## ZnWN2 (P63/mmc)
r2SCAN+SOC results
calculated smallest direct gap: 1.767 eV

## chalcopyrite ZnSnN2 (I-42d), (110) surface, 5.0 Å film
HSE06 results
calculated smallest direct gap: 1.541 eV

## MgZn2Te3 (Cc), (010) surface, 6.6 Å film
HSE12s results
calculated smallest direct gap: 2.906 eV

## TlCdFBr2 (P21/m), free-standing 2D crystal, thickness 1 layer
r2SCAN+rVV10 results
calculated smallest direct gap: 3.842 eV

## Cs2CeCl6 (P-3m1), (0001) surface, 12.0 Å film
HSE06 results
calculated smallest direct gap: 3.464 eV

## BiInS3 (Pnma)
HISS results
calculated smallest direct gap: 2.846 eV
expt.: BiInS3 (Pnma): band gap = 1.3 eV (film, 500 nm, optical absorption)

## β-CsBiS2 (P21/c), (001) surface, 3.6 Å film
HSE06 results
calculated smallest direct gap: 2.948 eV
expt.: bulk CsBiS2 (β, CsSbS2 type, P21/c): band gap = 1.43 eV

## MgZrIrAl (F-43m)
HSE06 results
calculated smallest direct gap: 2.011 eV
hole mass (harmonic mean over directions): 0.562 m_e

## SrHgO2, film, in (11-20) orientation,, about 12 Å thick, with zinc in place of the outermost mercury
optB88-vdW results
calculated smallest direct gap: 2.345 eV

## RbCdIrCl6 (P312)
HSE06 results
calculated smallest direct gap: 3.878 eV

## GaAlSe3 (Cmc21), free-standing 2D crystal, 2 monolayers
HISS+SOC results
calculated smallest direct gap: 3.245 eV

## In2GaAsSb2(100) slab (I-4m2), 6.6 Å slab
r2SCAN+D3(BJ) results
calculated smallest direct gap: 0.668 eV

## ordered AlAs0.6Sb0.4(11-20) slab (R3m), 4.1 Å slab
HISS+SOC results
calculated smallest direct gap: 2.694 eV

## K3InBr4(100) slab (I4/mmm), 16.3 Å slab
HSE03 results
calculated smallest direct gap: 3.156 eV

## LaCO(010) slab (C2/m), 7.9 Å slab
PBEsol results
calculated smallest direct gap: 2.859 eV

## ZrPt2Se5Te (Cm), free-standing 2D crystal, thickness 1 layer
HSE06+D3 results
calculated smallest direct gap: 1.500 eV

## MgSnN2 (I-42d), (110) surface, 6.8 Å film
r²SCAN results
calculated smallest direct gap: 1.180 eV
expt.: bulk MgSnN2 (alloy, Fm-3m): band gap = 2.3 eV

## Rb4BeP2, film, in (11-20) orientation,, about 9 Å thick, orientation given in the ordered crystal's axes, with magnesium in place of the outermost beryllium
PBEsol results
calculated smallest direct gap: 0.390 eV

## InAlCl6 (C2), sheet, 4 layers
HISS results
calculated smallest direct gap: 6.105 eV

## Sc2Ga3AlN6 (Cmmm)
sX-LDA results
calculated smallest direct gap: 1.921 eV

## CsAgBr2 (P4/nmm)
HSE06 results
calculated smallest direct gap: 3.541 eV

## Cs2TlSb(010) slab (P21/m), 7.1 Å slab
MS0 results
calculated smallest direct gap: 0.497 eV

## ZrSeTe (P63mc), free-standing 2D crystal, 3 monolayers
HSE06+D3(BJ) results
calculated smallest direct gap: 0.932 eV

## Zr3TiS8 (R-3m), sheet, 3 layers
HSE06+D3 results
calculated smallest direct gap: 1.409 eV